DFT results

CuAu-ordered Ga₀.₅Al₀.₅As by DFT-PBE -> lattice constant a 4.062 Å, lattice constant c 5.732 Å, density 4.328 g/cm³, mean distance to the nearest neighbour 2.483 Å
tetragonal EuH₂ (P4₂/mnm) by DFT-r2SCAN -> largest spin moment on one atom 6.485 μB
tetragonal Ru₉MoNb₂ (P4/mmm), pressure: 6 GPa by DFT-r2SCAN -> lattice constant a 3.832 Å, lattice constant c 11.53 Å, density 11.68 g/cm³, mean distance to the nearest neighbour 2.692 Å, shortest distance from Ru to its first shell of neighbours 2.677 Å, longest distance from Ru to its first shell of neighbours 2.760 Å
cubic PtRu₂Nb (Fm3̄m) by DFT-PBEsol -> volume 14.9 Å³ per atom
rhombohedral AlY₃O₆ (R3) by DFT-PBE -> mean electron effective mass 0.57 electron masses
cubic perovskite ZrSrO₃ by GW (G0W0 from PBE) -> calculated band gap 4.92 eV
rhombohedral Ni₃IrSi₈ (R3̄m) by MACE-MPA-0 (machine-learned potential) (remark: without LO-TO splitting) -> highest zone-center phonon frequency 333 cm⁻¹
trigonal In₂YAlO₆ (P3m1), pressure: 9 GPa by DFT (LDA) -> mean electron effective mass 0.28 electron masses
tetragonal AgCuIrRu (P4mm) by DFT-PBEsol (remark: without LO-TO splitting) -> highest zone-center phonon frequency 254 cm⁻¹
R-phase FeBiO₃, under uniaxial strain of -1% in the [0001] direction by DFT-PBEsol -> lattice constant a 5.555 Å, lattice constant c 13.50 Å, density 8.642 g/cm³, mean distance to the nearest neighbour 2.012 Å, shortest distance from O to its first shell of neighbours 1.937 Å, longest distance from O to its first shell of neighbours 2.433 Å [observed: unstrained FeBiO3 (R3c): density = 8.31 g/cm³ (polycrystal, pycnometer); unstrained FeBiO3 (R3c): a = 5.58, c = 13.857 Å (powder X-ray diffraction)]
rhombohedral HgCdAsCl (R3m) by DFT-PBEsol -> calculated band gap 0.00 eV
monoclinic PtHfS₂Se₂ (Pm), applied [010]–[100] shear of +4.5% by PBE+D3(BJ) -> energy relative to the unstrained cell 1.951 meV/atom, shear stress 0.650 GPa
trigonal Cu₂AuI₃ (P3m1) by PBE+D4 -> mean electron effective mass 0.10 electron masses
tetragonal Mn₂Ca₂N (P4/mmm), biaxial ε∥ = -0.5%, (001) plane by r2SCAN+rVV10 (remark: doubtful: differences from other cells or methods may come from unequal k-meshes, smearings or other settings) -> largest spin moment on one atom 4.171 μB
trigonal In₆P₃As₂Sb (P3m1), biaxial ε∥ = -1%, (0001) plane by DFT-PBEsol -> calculated band gap 0.00 eV
orthorhombic In₃NPAs (Imm2) by PET-MAD-S 1.6 (machine-learned potential) (remark: without LO-TO splitting) -> highest zone-center phonon frequency 418 cm⁻¹